Simulation summary

We ran HSE06 with spin-orbit coupling on GeSiBr (P-3m1) and found that its calculated band gap is 1.59 eV.
When Be1 Na2 Se2 (Ibam, orthorhombic) is calculated with HSE06, the calculated band gap is 3.89 eV.
When Cs1 O2 Sb1 (C2/c, monoclinic) is calculated with HSE06, the calculated band gap is 3.42 eV.
When Cd2 Si1 Te4 (I$\bar{4}$, tetragonal) is calculated with GW (G₀W₀@r²SCAN), the calculated band gap is 2.10 eV.
We ran HSE06 on corundum-type Mg$_{4}$Ta$_{2}$O$_{9}$ and found that its calculated band gap is 5.97 eV.
When Mg1 O4 S1 (I4$_{1}$/amd, tetragonal) is calculated with HSE06, the calculated band gap is 7.94 eV.
When monoclinic ZnMoO$_{4}$ is calculated with DD-r²SCANH with spin-orbit coupling, the calculated band gap is 3.97 eV. As measured, it has a band gap of 3.22 eV (wolframite).
We ran HSE06 on Ba1 Tl1 (Pm$\bar{3}$m, cubic) and found that its calculated band gap is 0.00 eV.
When TlSbO3 (P-31c) is calculated with HSE06, the calculated band gap is 3.19 eV.
We ran HSE06 on Hg2 In1 Li1 Te4 (I$\bar{4}$2m, tetragonal) and found that its calculated band gap is 1.21 eV.
When Ca1 Ge2 Tc2 (I4/mmm, tetragonal) is calculated with GGA-PBE, the calculated band gap is 0.00 eV.
When RbKO2 (P-62m) is calculated with HSE06, the calculated band gap is 3.82 eV.
When tetragonal RbCaF$_{3}$ is calculated with HSE06, the calculated band gap is 8.79 eV. When RbCaF3 (Pm-3m) is measured, the band gap is 10.9 eV.
We ran HSE06 on Ac1 K1 S2 (P6$_{3}$/mmc, hexagonal) and found that its calculated band gap is 3.66 eV.
When NdTaO4 (P21) is calculated with r²SCAN (remark: 4f levels left out), the calculated band gap is 3.99 eV.
When MgCd2P2 (P-3m1) is calculated with HSE06, the calculated band gap is 0.94 eV.
When Ba1 C1 F1 Li1 O3 (P$\bar{6}$, hexagonal) is calculated with r²SCAN, the calculated band gap is 4.97 eV.
We ran HSE06 on K1 Li1 O1 (P6$_{3}$/mmc, hexagonal) and found that its calculated band gap is 4.18 eV.
When As3 H7 O18 Si1 Ta2 (Pc, monoclinic) is calculated with GW (G₀W₀@r²SCAN), the calculated band gap is 6.57 eV.
When Ag1 Mg1 Na1 Te2 (P3m1, trigonal) is calculated with HSE06, the calculated band gap is 1.72 eV.
When InSeCl (Cm) is calculated with HSE06+D3, the calculated band gap is 2.69 eV.
When Ba1 Cl4 Zn1 (Pnna, orthorhombic) is calculated with HSE06, the calculated band gap is 6.27 eV.
When K1 Mn2 Sb1 Se1 (C2/m, monoclinic) is calculated with HSE06, the calculated band gap is 1.32 eV.
We ran r²SCAN on high-temperature clinoenstatite (MgSiO$_{3}$) and found that its calculated band gap is 5.49 eV. In experiments on MgSiO3 (enstatite, Pbca), the band gap is 8.8 eV (300 K, normal-incidence specular reflectance).
We ran r²SCAN on Mg5Cu2Ge (I4/mcm) and found that its calculated band gap is 0.00 eV.
We ran HSE06 on La1 O9 P3 (P2$_{1}$/c, monoclinic) and found that its calculated band gap is 7.60 eV.
When NaOH (Imm2) is calculated with GW (G₀W₀@r²SCAN), the calculated band gap is 7.60 eV.
We ran HSE06 on Na2CuBN2 (I4/mmm) and found that its calculated band gap is 2.51 eV.
We ran HSE06 on cubic SrF2 (Fm-3m) and found that its calculated band gap is 9.02 eV.
We ran HSE06 on B6 Ba3 F2 O11 (P2$_{1}$, monoclinic) and found that its calculated band gap is 7.08 eV.
When tetragonal BiOBr (P4/nmm, tetragonal) is calculated with DD-RSH-CAM with spin-orbit coupling, the calculated band gap is 3.13 eV. As measured, it has a band gap of 2.77 eV.
When Cu2 Ge4 Pd3 (P6$_{3}$/mmc, hexagonal) is calculated with r²SCAN, the calculated band gap is 0.00 eV.